Simulation summary

Calculations on Ta3Sb (space group Pm-3n) (compare: elements) with LDA yield a LDA-calculated energy gap of 0.00 eV. In experiments on Ta3Sb (Pm-3n), the band gap is 0 eV (a metal, no gap).